Computed values

We ran PET-MAD-S 1.6 (machine-learned potential) on W₂MoSi₃Ge₃ [C2] and found that its heat of formation is -0.08 eV atom⁻¹.

We ran GGA-PBEsol on InGaNAs (112̄0) [P3m1] (3.8 Å thin film) and found that its mean nearest-neighbour distance is 2.030 Å, its film thickness (nucleus to nucleus) is 2.958 Å and its minimum interatomic distance is 1.831 Å.

We ran DFT-LDA on a neutral niobium-site vacancy (VNb) in C15 NbCr₂ (24 atoms per supercell) (remark: doubtful: the average over energy may be far from the value at the Fermi level itself, and can even change the other way) and found that its density of states within about 0.4 eV of the Fermi energy is 0.934 states/eV per atom.

When a 2D sheet of β-HfNBr [R3̄m] (3-layer stack) is calculated with HSEsol, the computed E_gap is 2.80 eV.

We ran optB88-vdW on orthorhombic BaH₂ (010) (8.2 Å thin film) and found that its E_vac − E_CBM is 1.32 eV.

When ZnAg3 [Imm2] is calculated with GGA-PBEsol, the mean separation ⟨d⟩ between silver and its 12 closest neighbors is 2.832 Å.

When ZrTiC (112̄0) [R3m] (4.8 Å thin film) is calculated with PW91 (remark: doubtful: it includes the strain energy of another functional's geometry), the γ_surf is 2.62 J/m2.

When Mo₄S₃Se₅ [Pm] is calculated with rev-vdW-DF2 (remark: doubtful), the average electron effective mass is 0.58 m_0.

We ran GGA-PBE on a neutral silicon-site vacancy (VSi) (site 1 of 3) in SiC [P3m1] (24 atoms per supercell) and found that its average outward breathing displacement of the defect's nearest neighbours is 0.266 Å and its maximum host-atom displacement is 0.283 Å.

We ran GGA-PBEsol on neutral molybdenum on the tungsten site (MoW) in W₂Mo [P3̄m1] (27 atoms per supercell) and found that its density of states within about 0.4 eV of the Fermi energy is 0.530 states/eV per atom.

We ran PET-MAD-S 1.6 (machine-learned potential) on CdHgTe₂ [P3m1] and found that its cell volume per atom is 35.4 Å^3/atom.

We ran HSE06@PBE on the (11-20) surface of MgZn2O3 [P3m1] (9.6 Å film) and found that its computed E_gap is 3.45 eV. As measured, MgZn2O3 (alloy, P63mc) has a band gap of 3.99 eV (film, optical transmission).

When orthorhombic ZnGeN₂ (100) (8.2 Å thin film) is calculated with GGA-PBE, the E_vac − E_CBM is 4.01 eV.

When Sn₂Si₃C₄Ge (112̄0) [P3m1] (6.9 Å thin film) is calculated with r2SCAN meta-GGA, the E_vac − E_CBM is 4.44 eV.

When a 2D sheet of CaCdBr₄ [P2/m] (3-layer stack) is calculated with r2SCAN+D3(BJ)-ATM, the ionization potential is 7.72 eV.

When a 2D sheet of Sc₂Sb₂Se₃Te₃ is calculated with GGA-PBEsol, the a is 3.989 Å, the lattice parameter b is 7.128 Å, the mean nearest-neighbour distance is 2.755 Å, the separation of the outermost nuclei along the surface normal is 6.847 Å and the mean separation ⟨d⟩ between selenium and its 3 closest neighbors is 2.724 Å.